Calculated properties

Compound & Symmetry & observed & Method & Volume by a learned potential, on a structure that it relaxed and DFT didn't [Å³ per atom] & Formation energy by a learned potential, on a structure that it relaxed and DFT didn't [eV per atom] & Energy above rivals by a learned potential, on a structure that it relaxed and DFT didn't [meV per atom] \\
\hline
Mg2Ir2Zn & Immm & - & a learned potential, on a structure that the potential relaxed and DFT didn't & 16.76 & -0.237 & 79 \\
ZrN$_{2}$ & No. 166 & - & a learned potential, on a structure that the potential relaxed and DFT didn't & 11.79 & -0.681 & 646 \\
Ga$_{2}$Pt$_{3}$ & No. 62 & - & a learned potential, on a structure that the potential relaxed and DFT didn't & 15.92 & -0.574 & 62 \\
Ni$_{6}$Zr$_{3}$Si$_{2}$ & No. 229 & - & a learned potential, on a structure that the potential relaxed and DFT didn't & 13.57 & -0.685 & 28 \\
AgCaGe$_{3}$ & No. 223 & - & a learned potential, on a structure that the potential relaxed and DFT didn't & 20.98 & -0.105 & 196 \\
Ni$_{6}$MoNb & No. 187 & - & a learned potential, on a structure that the potential relaxed and DFT didn't & 11.86 & -0.136 & 39 \\
Zn$_{24}$Re$_{4}$B & No. 99 & - & a learned potential, on a structure that the potential relaxed and DFT didn't & 15.03 & 0.028 & 102 \\
TiBe2C2 & P-3m1 & - & a learned potential, on a structure that the potential relaxed and DFT didn't & 8.08 & -0.531 & 42 \\
Bi$_{2}$CaO$_{6}$ & No. 150 & - & a learned potential, on a structure that the potential relaxed and DFT didn't & 13.86 & -1.460 & 22 \\
PtMo$_{4}$Ti$_{3}$B$_{8}$ & No. 47 & - & a learned potential, on a structure that the potential relaxed and DFT didn't & 10.17 & -0.731 & 34 \\
BiYCa$_{15}$Si$_{7}$O$_{32}$ & No. 6 & - & a learned potential, on a structure that the potential relaxed and DFT didn't & 13.84 & -3.342 & 31 \\
YGe & No. 63 & - & a learned potential, on a structure that the potential relaxed and DFT didn't & 22.38 & -0.940 & 26 \\
MnB2 & P63/mmc & MnB2 (P6/mmm): volume = 7.93 Å³/atom (diffraction), formation enthalpy = -63.4 kJ/mol (at 298 K, by high-temperature solution calorimetry) & a learned potential, on a structure that the potential relaxed and DFT didn't & 7.73 & -0.273 & 42 \\
Ti2InN & P-3m1 & - & a learned potential, on a structure that the potential relaxed and DFT didn't & 14.51 & -0.981 & 152 \\
SrNbN2 & R-3m & - & a learned potential, on a structure that the potential relaxed and DFT didn't & 13.09 & -1.060 & 127 \\
Be$_{4}$Ni$_{4}$Hf$_{3}$ & No. 71 & - & a learned potential, on a structure that the potential relaxed and DFT didn't & 12.67 & -0.326 & 113 \\
BiTa2S4 & R32 & - & a learned potential, on a structure that the potential relaxed and DFT didn't & 20.51 & -1.024 & 33 \\
Ti$_{2}$MnO$_{6}$ & No. 70 & - & a learned potential, on a structure that the potential relaxed and DFT didn't & 10.87 & -2.736 & 51 \\
Re$_{8}$TiSi & No. 6 & - & a learned potential, on a structure that the potential relaxed and DFT didn't & 14.58 & -0.079 & 133 \\
Ca$_{46}$Sr$_{24}$Na$_{3}$P$_{47}$ & No. 157 & - & a learned potential, on a structure that the potential relaxed and DFT didn't & 28.31 & -1.235 & 28 \\
NiLaF$_{6}$ & No. 148 & - & a learned potential, on a structure that the potential relaxed and DFT didn't & 11.37 & -3.079 & 49 \\
Zr$_{6}$Ba$_{2}$N$_{9}$ & No. 71 & - & a learned potential, on a structure that the potential relaxed and DFT didn't & 16.54 & -1.533 & 69 \\
Ba6Sc6RhPd24Zn8 & Pm-3m & - & a learned potential, on a structure that the potential relaxed and DFT didn't & 18.94 & -0.680 & 113 \\
BeMg$_{9}$ & No. 62 & - & a learned potential, on a structure that the potential relaxed and DFT didn't & 21.52 & 0.105 & 105 \\